DFT results

Q: What does r2SCAN+D3(BJ) give for Hf₃SSe₅ [R3, no. 146]?
A: The hole conductivity effective mass (directional harmonic mean) is 0.347 mₑ.

Task: estimate the AM05 result for Mn2InGe [P4/mmm] (remark: doubtful: it includes the strain energy of another functional's geometry).
Answer: E_form 0.2 eV atom⁻¹

Task: estimate the hybrid DFT (HSE06) result for CSiSn₈ [I-4, no. 82] (remark: without LO-TO splitting).
Answer: highest-frequency Γ mode without LO–TO splitting 539 cm⁻¹

Task: estimate the DFT (r2SCAN) result for GaN₃Sc₂ [P-3m1, no. 164] (biaxial ε∥ = -1%, (0001) plane).
Answer: strain energy 3.877 meV per atom and average in-plane normal stress (+ tensile, − compressive) -5.489 GPa

Task: estimate the DFT (PBEsol) result for Ag₃AuSeTe [R3, no. 146].
Answer: E_form 0.0 eV atom⁻¹

Q: What does SevenNet-l3i5 (machine-learned potential) give for Cu2CoSiS4 [I-42m] (remark: not the ground state)?
A: The V/N is 18 A^3/atom.
Experimentally, Cu2CoSiS4 (I-42m) has a volume of 17.87 Å³/atom (diffraction).

Task: estimate the HSE03+SOC result for Rh₂TaW₅ [P-4m2, no. 115].
Answer: DOS near EF (about ±0.2 eV) 0.794 states/eV per atom

Task: estimate the r2SCAN+SOC result for Hg4SiGe3Te4 [P3m1] (-1.5% biaxial strain in the (0001) plane).
Answer: V/N 27 A^3/atom

Q: What does HISS give for HgCdSSe [P63mc]?
A: The calculated bandgap energy is 1.2 eV.

Q: What does PET-OMat-S (machine-learned potential) give for NiRu3Co4 [C222]?
A: The incompressibility is 176 GPa.

Task: estimate the DFT (LDA) result for As₂Ca₄ClI [R-3m, no. 166].
Answer: incompressibility 39 GPa

Q: What does SevenNet-0 (machine-learned potential) give for CdHgZn2S4 [Cm] (at 6 GPa)?
A: The V/N is 21 A^3/atom.

Task: estimate the DFT (LDA) result for Cs₂HgTe [Fm-3m, no. 225].
Answer: V/N 39 A^3/atom

Task: estimate the rVV10 result for HgTe₃Zn₂ [I2₁2₁2₁, no. 24].
Answer: calculated bandgap energy 0.0 eV

Task: estimate the DFT (r2SCAN) result for spinel In₂MgSe₄.
Answer: ε(0) 13

Task: estimate the rev-vdW-DF2 result for SrBiBS4 [C2/m].
Answer: calculated bandgap energy 1.8 eV